Simulation summary

Q: What does DFT-r2SCAN give for NbSiC₂ (#156) (P3m1-type order, 38% pairs of dissimilar atoms)?
A: The density of states within about 0.4 eV of the Fermi level is 0.368 states/eV per atom.

Q: What does rev-vdW-DF2 give for Sc₂Ge₃Te₆ (#160) ((0001) in-plane biaxial strain of +2%, no out-of-plane cell relaxation)?
A: The density of states within about 0.4 eV of the Fermi level is 0.256 states/eV per atom, the energy relative to the unstrained cell is 6.350 meV/atom and the mean in-plane stress, positive in tension is 1.757 GPa.

Task: estimate the optB86b-vdW result for Si₂CGe (#156) (at 4 GPa).
Answer: density of states within about 0.4 eV of the Fermi level 0.283 states/eV per atom

Q: What does DFT-PBE give for NbV₃O₈ (#8) (antiferromagnetic order between adjacent (010) planes)?
A: The density of states within about 0.4 eV of the Fermi level is 0.422 states/eV per atom and the largest spin moment on one atom is 0.986 μB.

Task: estimate the DFT-PBE result for Au₂CuSn₃ (#164).
Answer: density of states within about 0.4 eV of the Fermi level 0.343 states/eV per atom

Task: estimate the DFT-PBEsol result for Co3Ni2Si10 (C2/m) (-4.5% biaxial strain in the (001) plane).
Answer: density of states within about 0.4 eV of the Fermi level 0.196 states/eV per atom, energy relative to the unstrained cell 54.77 meV/atom and mean in-plane stress, positive in tension -16.33 GPa

Task: estimate the DFT-r2SCAN result for VTaNb2N4 (P-6m2) (P-6m2 order with 9% unlike pairs).
Answer: density of states within about 0.4 eV of the Fermi level 0.135 states/eV per atom and energy relative to the P3m1 order with 9% unlike pairs -0.022 meV/atom

Q: What does revPBE give for RuCo₂NiSi₈ (#12) (+0.5% (010) biaxial strain) (remark: doubtful: the average over energy may be far from the value at the Fermi level itself, and can even change the other way)?
A: The density of states within about 0.4 eV of the Fermi level is 0.393 states/eV per atom.

Task: estimate the rVV10 result for Au₄In₇Sb (#38) (at 3 GPa).
Answer: density of states within about 0.4 eV of the Fermi level 0.314 states/eV per atom

Q: What does DFT-PBEsol give for Ba₃ZrNb₂O₉ (#123)?
A: The density of states within about 0.4 eV of the Fermi level is 0.179 states/eV per atom.

Task: estimate the WC result for CrWN₂ (#164) (remark: doubtful).
Answer: density of states within about 0.4 eV of the Fermi level 0.569 states/eV per atom

Task: estimate the DFT-PBEsol result for Hf₃NbO₈ (#25) (remark: doubtful).
Answer: density of states within about 0.4 eV of the Fermi level 0.307 states/eV per atom

Task: estimate the DFT (LDA) result for Ga₃Te₂S (#164) (P3̄m1-type order, 33% pairs of dissimilar atoms).
Answer: density of states within about 0.4 eV of the Fermi level 0.418 states/eV per atom

Task: estimate the RPBE result for YMn₂Ge₂C (#123) (ferromagnetic order).
Answer: density of states within about 0.4 eV of the Fermi level 0.679 states/eV per atom, spin polarisation near the Fermi level -13.80 % and largest spin moment on one atom 0.722 μB

Q: What does DFT-r2SCAN give for Ti₃Ta₂VN₆ (#38)?
A: The density of states within about 0.4 eV of the Fermi level is 0.437 states/eV per atom.

Task: estimate the DFT-PBEsol result for Ga3NPAs (Cm).
Answer: density of states within about 0.4 eV of the Fermi level 0.108 states/eV per atom

Q: What does DFT-PBEsol give for PtPdNi₂Si₄ (#6) (+1.2% (100) biaxial strain)?
A: The density of states within about 0.4 eV of the Fermi level is 0.289 states/eV per atom, the energy relative to the unstrained cell is 3.680 meV/atom and the mean in-plane stress, positive in tension is 3.549 GPa.

Task: estimate the DFT-PBE result for HfTi3Si4 (P21/m) (+1.5% biaxial strain in the (001) plane).
Answer: density of states within about 0.4 eV of the Fermi level 0.419 states/eV per atom, energy relative to the unstrained cell 5.820 meV/atom and mean in-plane stress, positive in tension 4.291 GPa

Q: What does DFT-PBE give for PdAuCu₂Sn₂ (#63) (remark: doubtful)?
A: The density of states within about 0.4 eV of the Fermi level is 0.335 states/eV per atom.

Q: What does DFT-r2SCAN give for ordered NiSi₀.₂₅Ge₀.₇₅ (#31) (-1.5% uniaxial strain parallel to [001])?
A: The density of states within about 0.4 eV of the Fermi level is 0.281 states/eV per atom and the uniaxial stress, positive in tension is -1.933 GPa.

Task: estimate the DFT-PBE result for spinel CuCr₂Se₄.
Answer: density of states within about 0.4 eV of the Fermi level 0.360 states/eV per atom, spin polarisation near the Fermi level 64.68 % and largest spin moment on one atom 2.717 μB
When it is measured, the ordered moment is 2.81 μB (for Cr, neutron diffraction).

Task: estimate the DFT-PBEsol result for K₃W₄N₁₂ (#229) (at 8 GPa).
Answer: density of states within about 0.4 eV of the Fermi level 0.703 states/eV per atom

Q: What does DFT-r2SCAN give for Co₂Ni₃Si₁₀ (#71) (-2% (001) biaxial strain)?
A: The density of states within about 0.4 eV of the Fermi level is 0.144 states/eV per atom.

Task: estimate the rSCAN result for Ba₂Sc₂MnO₆ (#139) (remark: doubtful).
Answer: density of states within about 0.4 eV of the Fermi level 0.192 states/eV per atom and spin polarisation near the Fermi level -27.89 %